First-principles data

Pt3Co2Fe (space group C2/m) was studied in PBE, where its cell volume per atom equals 13.7 Å^3/atom. Within r²SCAN+SOC, Ga2InSc2YN6 (space group Cm) (remark: doubtful: it includes the strain energy of another functional's geometry) is found to have a mixing enthalpy with respect to Cm Sc3InGa2N6 and Cm Y3InGa2N6 of 28.18 meV atom⁻¹. Within MACE-MPA-0 (machine-learned potential), a sheet of SnTaSe4 (space group P2/m) (1 layer) (remark: doubtful: it includes the strain energy of another functional's geometry) is found to have a formation energy from the elements of -0.56 eV per atom. AlGa5P5As (space group Pm) was studied in LAK, where its theoretical largest energy gap near the Fermi level equals 2.053 eV and its theoretical electronic gap between occupied and empty levels equals 2.053 eV. In experiments on Na6S2O8FCl (Fm-3m), a = 10.1 Å (sulfohalite, powder X-ray diffraction). Within PBEsol, sulphohalite (Na6S2O8FCl) is found to have a unit-cell parameter a of 10.10 Å. A (001)-oriented surface of ordered Mg0.5Zn0.5 (space group C2/m) (18.4 Å film) was studied in PET-MAD-S 1.6 (machine-learned potential), where its surface formation energy equals 0.88 J m⁻². Within MACE-MPA-0 (machine-learned potential), SiC3O8 (space group C2) is found to have a cell volume per atom of 9.1 Å^3/atom. Within PW91, Mo_{Ta} in alpha-Ta (6.25% Mo) is found to have a near-Fermi-level density of states (DOS, window half-width ≈ 0.4 eV) of 1.259 states/eV per atom. ordered Ga0.5Al0.5N (space group P3m1) was studied in LDA (remark: doubtful: it includes the strain energy of another functional's geometry), where its formation energy from the elements equals -1.26 eV per atom. A (010)-oriented surface of In3PAsSb (space group Imm2) (8.9 Å film) was studied in PBE, where its electron affinity χ equals 4.12 eV. A (010)-oriented surface of AlGa2N3 (space group Imm2) (18.9 Å film) was studied in PBE+D3(BJ), where its electron affinity χ equals 3.65 eV. Within PBE, a sheet of TaHfS2Te2 (space group P2/m) (2 layers) is found to have a near-Fermi-level density of states (DOS, window half-width ≈ 0.2 eV) of 0.512 states/eV per atom. Within SCAN, a (100)-oriented surface of PbK2PCl (space group Cmmm) (6.5 Å film) (remark: doubtful: it includes the strain energy of another functional's geometry) is found to have a surface formation energy of 0.07 J m⁻². Within HSEsol, AlGa5N6 (space group Cm) is found to have a theoretical largest energy gap near the Fermi level of 3.283 eV and a theoretical electronic gap between occupied and empty levels of 3.283 eV. Within LDA, Mo2W (space group Cmmm) is found to have a near-Fermi-level density of states (DOS, window half-width ≈ 0.2 eV) of 0.540 states/eV per atom. Ni4PdIrZr2Si8 (space group Pm) was studied in PBE, where its theoretical energy gap equals 0.00 eV. Mg_{Sc} (site 3 of 3) in ordered Sc0.5Al0.5N (space group Cm) (1 in 6) was studied in TPSS, where its theoretical largest energy gap near the Fermi level equals 2.865 eV and its theoretical electronic gap between occupied and empty levels equals 0.061 eV. Within PET-MAD-S 1.6 (machine-learned potential), a neutral Cu vacancy in CuAl6 (space group C2/m) (35-atom cell, Al-rich) is found to have an E_f of 0.69 eV. In the lab, GaCsS2 (C2/c) shows a volume of 30.83 Å³/atom (diffraction). Within LDA, GaCsS2-mC16 is found to have a cell volume per atom of 28.5 Å^3/atom. Neutral Te_{i} in HfTe2 (space group P-3m1) (27-atom cell) was studied in LDA, where its near-Fermi-level density of states (DOS, window half-width ≈ 0.4 eV) equals 0.369 states/eV per atom. NiPS3 (space group C2/m) was studied in PBE+D3(BJ) (remark: not the ground state), where its cell volume per atom equals 17.8 Å^3/atom. Within PBEsol, neutral H_{i} in ZnSiO3 (space group C2/m) (30-atom cell) is found to have a theoretical largest energy gap near the Fermi level of 2.549 eV and a theoretical electronic gap between occupied and empty levels of 0.000 eV. In the lab, HfO2 (P21/c) shows a volume of 11.53 Å³/atom (diffraction). HfO2 (space group P42/nmc) was studied in PW91, where its cell volume per atom equals 11.3 Å^3/atom. Within PBE+D3(BJ), a sheet of Ta2PdS5Se (space group Cm) (2 layers) is found to have a cleavage energy of 0.55 J m⁻². Within SevenNet-0 (machine-learned potential), SnSi3CGe3 (space group Cm) is found to have a formation energy from the elements of 0.20 eV per atom. Within r2SCAN, neutral V_{Si} (site 3 of 3) in Ni2Pd2GeSi3 (space group Pm) (32-atom cell, from the pure elements) is found to have an E_f of 0.99 eV. Within PET-OMat-S (machine-learned potential), neutral V_{Li} in In2RuLi (space group Fm-3m) (32-atom cell, from the pure elements) is found to have an E_f of 0.74 eV. A (100)-oriented surface of NbTaAsP (space group Imm2) (10.0 Å film) was studied in PBE, where its WF equals 4.66 eV. SbGaSe2Te (space group Cm) was studied in PBEsol+D3(BJ) (remark: doubtful), where its near-Fermi-level density of states (DOS, window half-width ≈ 0.2 eV) equals 0.192 states/eV per atom. A sheet of ordered SnS0.5Se0.5 (space group Pmc21) (2 layers) was studied in LDA (remark: doubtful), where its electron affinity χ equals 3.71 eV. Ga6BiPO14 (space group R3m) was studied in GFN1-xTB (tight binding), where its cell volume per atom equals 12.5 Å^3/atom. Within rev-vdW-DF2, a sheet of Ge4SSeTe2 (space group Pm) (1 layer) is found to have an average nearest-neighbour interatomic distance of 2.579 Å, a thickness between the outermost atoms of 8.405 Å, a unit-cell parameter a of 4.033 Å and a b-axis lattice constant of 4.413 Å.